DFT results

monoclinic In$_2$Ti$_2$O$_7$ (#12), +2% (001) biaxial strain; DFT (PBEsol); volume 14 Å³ per atom
hexagonal WTiS$_4$ (#187); GFN1-xTB (tight binding) (remark: doubtful: it relaxed to a cell whose proportions differ from the given one's by over 8%; without LO-TO splitting); highest Γ-point phonon frequency 436 cm⁻¹
orthorhombic Nb$_2$CoIr (#31); DFT-LDA; density of electronic states g(E) within roughly 0.2 eV on either side of the Fermi level 0.647 states/eV per atom
α-tetrathiafulvalene (C$_6$H$_4$S$_4$), external pressure of 1.5 GPa; PET-MAD-S 1.6+D3(BJ) (machine-learned potential); volume 12 Å³ per atom; vs expt.: C6H4S4 (P21/c) at ambient pressure: volume 13.85 Å³/atom (98 K, diffraction)
orthorhombic In$_4$GaPSb$_4$ (#44); N12; calculated energy gap 0.0 eV
Ta9Ir (C2/m); r2SCAN meta-GGA; density of electronic states g(E) within roughly 0.2 eV on either side of the Fermi level 0.880 states/eV per atom
chalcopyrite magnesium silicon nitride, +1.2% (001) biaxial strain; DFT (PBEsol) (remark: doubtful); harmonic average of the effective mass of holes over crystal directions 1.378 m₀
trigonal Hf$_2$Ni$_3$Si$_4$ (#164); r2SCAN meta-GGA; lattice parameter along the a axis 3.824 angstrom; cell parameter along the c axis 10.72 angstrom; ρ 7.889 g/cm^3; ⟨d$_{NN}$⟩ 2.329 angstrom
tetragonal BaNdMn$_2$O$_5$ (#123); HSE06 hybrid DFT; calculated energy gap 0.0 eV
rhombohedral strontium hexafluorotitanate (#166); r2SCAN meta-GGA; B$_0$ 68 GPa
tetragonal Ru$_5$InAl$_4$ (#123); DFT (PBEsol); volume 14 Å³ per atom
tetragonal ZrMn$_2$Al$_5$ (#139); r2SCAN meta-GGA; heat of formation -0.4 eV/atom
tetragonal ScPt$_2$Cd (#123); HSE06 hybrid DFT (remark: doubtful: it includes the strain energy of another functional's geometry); heat of formation -1.0 eV/atom
orthorhombic La2YMn4Sn4 (Immm); r2SCAN meta-GGA (remark: not the ground state; doubtful: it includes the strain energy of another functional's geometry); heat of formation -0.5 eV/atom
tetragonal Ba$_2$AgMg$_4$Al$_3$ (#115); BEEF-vdW; heat of formation -0.1 eV/atom
rhombohedral SrCu$_6$F$_8$ (#148), +1.5% (0001) biaxial strain; DFT (PBEsol); electron band mass 1.06 m₀